Within PET-OMat-S (machine-learned potential), cubic LiAgAuSn (No. 216) is found to have a cell volume per atom of 18.5 Å^3/atom.

BiSbSe2Te (R3m) was studied in r2SCAN+D3(BJ), where its GH equals 21.07 GPa, its VRH Young's modulus equals 52.34 GPa, its C11 equals 85.16 GPa, its C12 equals 22.48 GPa and its C13 equals 19.52 GPa.

ZrWSiN (R3m) was studied in LDA, where its calculated density equals 9.591 g/cm³, its average nearest-neighbor distance equals 2.254 Å, its cell parameter a equals 3.171 Å, its unit-cell parameter c equals 18.92 Å and its average of the 3 shortest interatomic distances from the W site equals 2.097 Å.

WP2 (C2/m) was studied in r2SCAN, where its cell parameter a equals 8.483 Å, its unit cell dimension b equals 3.189 Å, its unit-cell parameter c equals 7.475 Å, its calculated density equals 9.255 g/cm³, its average nearest-neighbor distance equals 2.386 Å and its lattice angle β of the conventional cell equals 119.3 deg. In the lab, WP2 (C2/m) shows a = 8.49, b = 3.162, c = 7.456 Å (alpha, monoclinic OsGe2-type, single crystal, single-crystal X-ray diffraction, on the paper's own axes) and a density of 9.3 g/cm³ (α).

Within PBEsol, trigonal CrTiHfN3 (No. 156) (+1.2% uniaxial strain along [0001]) is found to have a ⟨ε⊥⟩ of -0.311 %.

tetragonal MnFeSb (No. 129) (on the lattice of MnFeAs) was studied in LDA, where its net magnetization equals 0.00 μB per atom.

tetragonal ordered Sn0.2Si0.3Ge0.5 (No. 119) (+2.4% biaxial strain in the (001) plane) was studied in PBEsol, where its ⟨σ∥⟩ (tension positive) equals 2.584 GPa.

rhombohedral ordered Hf0.5Zr0.5O2 (No. 166) was studied in PBE0@PBE, where its calculated Eg^dir equals 6.365 eV.

Within MACE-MPA-0 (machine-learned potential), cubic CuCo2Te4 (No. 227) is found to have a longitudinal wave speed cL in a polycrystal of 3.885 km s⁻¹, a transverse acoustic velocity vT in polycrystalline form of 2.026 km s⁻¹ and a Debye characteristic temperature from elastic data of 240.3 K.

Within r2SCAN, monoclinic Hf2VNiSi4 (No. 6) is found to have a calculated density of 7.794 g/cm³, an average nearest-neighbor distance of 2.432 Å, a cell parameter a of 4.860 Å, a unit cell dimension b of 3.704 Å, a unit-cell parameter c of 6.919 Å and a lattice angle β of the conventional cell of 97.98 deg.

Cs2AuF4 (I4/mmm) (+1.2% biaxial strain in the (001) plane) was studied in PBEsol, where its DOS within ~0.2 eV of EF equals 0.340 states/eV per atom, its energy relative to the unstrained structure equals 0.279 meV atom⁻¹ and its ⟨σ∥⟩ (tension positive) equals 0.574 GPa.

Within MACE-MPA-0 (machine-learned potential), rock-salt ScS (Fm-3m) (-1% biaxial strain in the (001) plane) is found to have a cell volume per atom of 17.3 Å^3/atom. In the lab, unstrained ScS (Fm-3m) shows a volume of 17.23 Å³/atom (diffraction).